Crystal & Space group & Case & Theory & Remark & Result & experiment \\
\hline
orthorhombic NiSi & Pmmn & neutral vacancy on the Ni sublattice, 32-atom cell, Si-rich & r²SCAN & - & defect formation energy 1.01 eV & - \\
MgCd2Zn3O6 & C2 & - & SevenNet-0 (machine-learned potential) & - & volume 13.8 Å³/atom & - \\
cubic RuNi$_{3}$Si$_{8}$ & Pm$\bar{3}$m & neutral vacancy on the Ni sublattice, 24-atom cell, from the pure elements & MACE-MPA-0 (machine-learned potential) & - & defect formation energy 2.21 eV & - \\
bct C & I4/mmm & - & LDA & - & volume 5.8 Å³/atom & C (Fd-3m): volume 5.67 Å³/atom (diffraction) \\
Ga$_{4}$Te$_{3}$S & - & freestanding sheet & HSE06@PBE & doubtful & electron affinity 4.16 eV & - \\
hexagonal Tl$_{3}$Cl$_{2}$I & P$\bar{6}$m2 & neutral vacancy on the I sublattice, 24-atom cell, from the pure elements & MACE-MPA-0 (machine-learned potential) & - & defect formation energy 1.52 eV & - \\
monoclinic BiSbSeTe$_{2}$ & C2/m & freestanding sheet, 3 layers & PBE+D3(BJ) & - & electron affinity 4.51 eV & - \\
hexagonal In$_{2}$SeS & P6$_{3}$mc & freestanding sheet, 2 layers & LDA & - & calculated smallest direct gap 1.066 eV & - \\
hcp Ag(0001) surface & P6$_{3}$/mmc & 7.1 Å film & SCC-DFTB (tight binding) & - & density of states within about 0.2 eV of the Fermi level 0.376 states/eV per atom & - \\
half-Heusler LiMgP & F-43m & Si substituting for P, 1 in 16 & r²SCAN & - & substitution energy 3.28 eV & - \\
tiemannite (HgSe) & - & - & SevenNet-0 (machine-learned potential) & - & volume 30.9 Å³/atom & volume 28.15 Å³/atom (diffraction) \\
demicheleite-(I) (BiSI) & Pnma & Cl-for-I substitution, 1 in 8 & r2SCAN+D3(BJ) & - & substitution energy -0.46 eV & - \\
tetragonal Pb$_{3}$STe$_{2}$ & I4/mmm & - & PW91 & doubtful: the gap is so narrow that the bands may be inverted & hole mass (harmonic mean over directions) 0.128 m_e & - \\
monoclinic Sb$_{3}$GaSeS$_{3}$Te$_{2}$ & Cm & freestanding sheet, 2 layers & HSE06@PBE & - & calculated smallest direct gap 0.494 eV & - \\
thiospinel Cr$_{2}$FeS$_{4}$ & - & neutral vacancy on the Fe sublattice, 28-atom cell, from the pure elements & PBEsol & - & defect formation energy 0.64 eV & - \\
orthorhombic Pb$_{2}$Cs$_{2}$Br$_{3}$Cl$_{3}$ & Fmmm & - & PBE+D3(BJ) & - & calculated band gap 1.79 eV & CsPbBr1.5Cl1.5 (alloy, Pnma): band gap 2.6 eV (diffuse reflectance) \\